Calculated properties

Li2TaNbO6 (P4/m, No. 83) by HSE06@PBE => computed band gap 3.85 eV
Rb2MnFeF8 (P21/c, No. 14) by PBE+U => magnetic moment 0.08 μB/atom
YNbCS (R3m, No. 160) by r2SCAN => mass per unit volume 5.894 g/cc, nearest-neighbor distance averaged over all atoms 2.390 Å, unit-cell edge length a 3.456 Å, lattice parameter c 18.45 Å, average nearest-neighbor distance at the 3-coordinate Y site 2.451 Å
Sb2CuSn (Fm-3m, No. 225) by PBE => computed band gap 0.00 eV
Na2MnO3 (C2/m, No. 12) by PBEsol (remark: not the ground state) => formation energy per atom -1.76 eV per atom
YSc2AlN4 (Pmm2, No. 25) by PBEsol => V/N 11.4 Å^3/atom
Ge2InBiTe5 (P3m1, No. 156) by PBE (remark: doubtful: it includes the strain energy of another functional's geometry) => formation energy per atom -0.15 eV per atom
La2ScAlO6 (P4/mmm), at 1.5 GPa by PBEsol => electron effective mass 0.55 m₀
GaYN2 (R3m) by GW (G0W0@PBE) => computed band gap 1.85 eV
Zr2Se3Te (P-3m1, No. 164) by PBE+D3(BJ) => formation energy per atom -1.22 eV per atom
SnGe (P63mc), -2.4% uniaxial strain along [0001] by PBEsol (remark: without LO-TO splitting) => highest-frequency Γ mode without LO–TO splitting 233 cm-1
ReO3 (rhenium trioxide) (P6322, No. 182), +3% equibiaxial strain in (0001), other strain components zero by PBE (remark: without LO-TO splitting) => highest-frequency Γ mode without LO–TO splitting 822 cm-1
Sc3CoBC3 (Cm, No. 8), +1.5% [100] uniaxial strain by PBE => unit-cell edge length a 13.19 Å, lattice constant b 3.388 Å, lattice parameter c 4.433 Å, mass per unit volume 4.285 g/cc, nearest-neighbor distance averaged over all atoms 1.881 Å, d_min(Co–first shell) 2.089 Å
Cd4HgTe5 (Imm2, No. 44), +0.5% [100] uniaxial strain by r2SCAN => computed band gap 0.76 eV; vs experiment: unstrained Cd4HgTe5 (alloy, F-43m): band gap 1.05 eV (300 K, optical transmission)
GaAlN2 (P3m1, No. 156), under biaxial strain of +1% in the (0001) plane by PET-OMat-S (machine-learned potential) => strain energy per atom 3.005 meV atom⁻¹, half-trace of the in-plane stress tensor (compression negative) 4.151 GPa
RbVNiO6 (Imma, No. 74) by LDA => largest local spin magnetic moment μ_spin 0.353 μB
CuInTe2 (copper indium telluride) (R3m, No. 160), under biaxial strain of +0.8% in the (0001) plane by PBEsol => unit-cell edge length a 4.381 Å, lattice parameter c 21.40 Å, mass per unit volume 6.072 g/cc, nearest-neighbor distance averaged over all atoms 2.623 Å, d_min(Te–first shell) 2.568 Å, distance from Te to its farthest first-shell neighbor 2.860 Å; vs experiment: unstrained CuInTe2 (chalcopyrite, I-42d): density 6.1 g/cm³
ScGa2Al2N5 (R3m) by MS2 => electron effective mass 0.23 m₀
Si4Ge3Sn (Cm, No. 8), +0.8% [010] uniaxial strain by GFN1-xTB (tight binding) => V/N 23.9 Å^3/atom
2H-SiGe by WC => formation energy per atom 0.03 eV per atom
YNi2Si2 (I4/mmm, No. 139), +1% [001] uniaxial strain by PBEsol => strain averaged over the two transverse directions -0.347 %
Nb6PtPd (P4/mmm, No. 123) by PBE => V/N 17.3 Å^3/atom
LiSbO2 (C2/c, No. 15) by PBE (remark: doubtful) => hole conductivity effective mass (directional harmonic mean) 0.976 m₀
AuFeOS (Cmme, No. 67) by LDA => density of states within about 0.4 eV of the Fermi energy 0.678 states/eV per atom, largest local spin magnetic moment μ_spin 3.346 μB